| formula | space group | system | method | remark | mean atomic volume [Å³/atom] | observed |
|---|---|---|---|---|---|---|
| GaPSe4 | P-42c, #112 | - | HSE06+D3 | - | 29 | - |
| AgCu8 | I4/mmm, #139 | under biaxial strain of +2.4% in the (001) plane | PET-OMAD-S (machine-learned potential) | - | 12 | - |
| La2AuSi | Pmmm, #47 | - | MACE-MPA-0 (machine-learned potential) | doubtful: it relaxed to a cell whose proportions differ from the given one's by over 8% | 26 | - |
| LiAlSi | F-43m | - | revTPSS | - | 17 | volume = 17.38 Å³/atom (diffraction) |
| MgHgO2 | R-3m | - | r²SCAN | - | 13 | - |
| MgHgTe2 | Pmn21 | - | HSE06 | - | 32 | - |
| Ta3Pd2 | I4/mmm | +1% biaxial strain in the (001) plane | r²SCAN-L | - | 17 | - |
| ZrMnCoGe | F-43m, #216 | - | r²SCAN | - | 14 | - |
| Al3B2As4Sb | R3m, #160 | - | r²SCAN | - | 20 | - |
| TiZrB4 | P6/mmm | - | PBEsol | - | 9 | - |
| Si3GeC6 | Cm, #8 | under biaxial strain of +0.75% in the (100) plane | PBEsol | - | 10 | - |
| tetragonal Sr2CaWO6 | - | - | MACE-MPA-0 (machine-learned potential) | - | 14 | Sr2CaWO6 (P21/c): volume = 13.84 Å³/atom (293 K, diffraction) |
| TiRu4Pt | F-43m, #216 | - | SevenNet-l3i5 (machine-learned potential) | - | 15 | - |
| strontium thioaluminate | I422, #97 | under biaxial strain of +1.6% in the (110) plane | r²SCAN | - | 24 | - |
| Sn2SiS3Se3 | P3m1, #156 | - | r²SCAN+D3(BJ)-ATM | - | 23 | - |
| rhombohedral Sb | R-3m | -1% biaxial strain in the (11-20) plane | LDA | - | 29 | unstrained Sb (R-3m): volume = 29.99 Å³/atom (78 K, diffraction) |
| ZnTe | I4/m | - | PBEsol | - | 33 | ZnTe (F-43m): volume = 28.22 Å³/atom (diffraction) |
| Al4N3P | P3m1, #156 | 3 GPa | TM | - | 12 | - |
| CaLiP | P63/mmc, #194 | - | PBEsol | - | 19 | - |
| Ga4P3As | R-3m, #166 | - | PBEsol | - | 17 | - |
| Sr2BiCl2 | I4/mmm | - | HSE06 | - | 33 | - |
| strontium acetylide | P42/mnm, #136 | - | rVV10 | - | 21 | SrC2 (I4/mmm): volume = 19.09 Å³/atom (diffraction) |
| arsenic(III) selenide | P-3m1, #164 | under biaxial strain of +0.8% in the (0001) plane | rev-vdW-DF2 | - | 24 | unstrained As2Se3 (P21/c): volume = 25.93 Å³/atom (diffraction) |
| ZrPdNiSi2 | I-4m2 | - | PBEsol | - | 14 | - |